Simulation summary

Q: What does MACE-MPA-0 (machine-learned potential) give for trigonal HfWMo2N4 (P3m1) (remark: without LO-TO splitting)?
A: The highest phonon wavenumber at q = 0 (without LO–TO splitting) is 565 cm⁻¹.

Q: What does GFN1-xTB (tight binding) give for orthorhombic GeSi5 (Imm2) ([001] axis strained uniaxially by +1%) (remark: without LO-TO splitting)?
A: The highest phonon wavenumber at q = 0 (without LO–TO splitting) is 437 cm⁻¹.

Task: estimate the SevenNet-0+D3(BJ) (machine-learned potential) result for monoclinic GaSe (gallium monoselenide) (C2/m) (remark: without LO-TO splitting).
Answer: highest phonon wavenumber at q = 0 (without LO–TO splitting) 288 cm⁻¹
As measured, GaSe (hexagonal layered, epsilon or beta polytype, P-6m2) has a highest zone-centre phonon of 308.5 cm⁻¹ (single crystal, Raman scattering).

Task: estimate the vdW-DF-cx result for rhombohedral MoSTe (R3m) ((0001) plane strained biaxially by +1.2%) (remark: without LO-TO splitting).
Answer: highest phonon wavenumber at q = 0 (without LO–TO splitting) 403 cm⁻¹

Q: What does PET-MAD-S 1.6 (machine-learned potential) give for orthorhombic SiSn (Pmma) ((001) plane strained biaxially by -2.4%) (remark: without LO-TO splitting)?
A: The highest phonon wavenumber at q = 0 (without LO–TO splitting) is 454 cm⁻¹.

Q: What does PET-MAD-S 1.6 (machine-learned potential) give for Co2GaAl (P4/mmm) (+2% biaxial strain in the (110) plane, other dimensions held) (remark: without LO-TO splitting)?
A: The highest phonon wavenumber at q = 0 (without LO–TO splitting) is 362 cm⁻¹.

Task: estimate the DFT (PBEsol) result for tetragonal ZrTiN2 (P4/mmm) (external pressure of 6 GPa) (remark: without LO-TO splitting).
Answer: highest phonon wavenumber at q = 0 (without LO–TO splitting) 602 cm⁻¹

Task: estimate the GFN1-xTB (tight binding) result for cubic SnGe (F-43m) (external pressure of 2 GPa) (remark: without LO-TO splitting).
Answer: highest phonon wavenumber at q = 0 (without LO–TO splitting) 240 cm⁻¹

Task: estimate the PBE+D3(BJ) result for trigonal In3GaSe2S2 (P3m1) (external pressure of 3 GPa) (remark: without LO-TO splitting).
Answer: highest phonon wavenumber at q = 0 (without LO–TO splitting) 298 cm⁻¹

Q: What does revPBE+D3(BJ) give for tetragonal AgAuO (P4/mmm) (external pressure of 2.5 GPa) (remark: without LO-TO splitting)?
A: The highest phonon wavenumber at q = 0 (without LO–TO splitting) is 482 cm⁻¹.

Task: estimate the PET-OMat-S (machine-learned potential) result for tetragonal CaGe4S5 (I4/mmm) (remark: without LO-TO splitting).
Answer: highest phonon wavenumber at q = 0 (without LO–TO splitting) 278 cm⁻¹

Task: estimate the DFT (PBE) result for cubic NaAu2 (Fd-3m) (biaxially strained by -1.5% in the (001) plane, cell otherwise fixed) (remark: without LO-TO splitting).
Answer: highest phonon wavenumber at q = 0 (without LO–TO splitting) 205 cm⁻¹